{"formula": "GeS", "sg": "Cmcm", "xc": "rev-vdW-DF2", "calculated energy band gap [eV]": 0.14, "experiment": "GeS (Pnma): band gap 1.59 eV (single crystal, room-temperature absorption)"}
{"formula": "orthorhombic Ba₂ReH₇", "sg": "Fmm2", "xc": "DFT (r2SCAN)", "calculated energy band gap [eV]": 1.71}
{"formula": "orthorhombic PbSn₂O₆", "sg": "Pbcn", "xc": "hybrid DFT (HSE06)", "calculated minimum direct energy gap [eV]": 1.86, "bandgap calculated with spin–orbit coupling (SOC) [eV]": 1.88}
{"formula": "cubic CdIr₂Se₄", "sg": "Fd3̄m", "xc": "DFT (r2SCAN)", "calculated density [g cm⁻³]": 8.75, "cohesive energy per atom [eV atom⁻¹]": 4.11}
{"formula": "tetragonal Cu₂BeTiSe₄", "sg": "P4̄2m", "xc": "DFT (r2SCAN)", "formation energy per atom [eV atom⁻¹]": -0.79}
{"formula": "trigonal LuTe₂", "sg": "P3̄m1", "xc": "G₀W₀@r2SCAN", "hot-electron lifetime at 2 eV (G0W0) [fs]": 16.0, "electron inelastic mean free path λ at 2 eV in the G0W0 approximation [nm]": 6.3, "electron inelastic mean free path λ at 5 eV in the G0W0 approximation [nm]": 1.3, "quasihole lifetime at 2 eV from one-shot GW [fs]": 1.0, "inelastic scattering length of holes at 2 eV in the G0W0 approximation [nm]": 0.5}
{"formula": "trigonal Ba₄Lu₄HfO₁₂", "sg": "P3̄", "case": "temperature: 300", "xc": "hybrid DFT (HSE06)", "lattice part of the thermal conductivity parallel to c at 300 K (Boltzmann transport theory, HSE06 hybrid DFT) [W/(m·K)]": 3.47}
{"formula": "orthorhombic KNaLiP₇", "sg": "P2₁2₁2₁", "xc": "DFT (r2SCAN)", "cell volume per atom [Å^3/atom]": 25.7}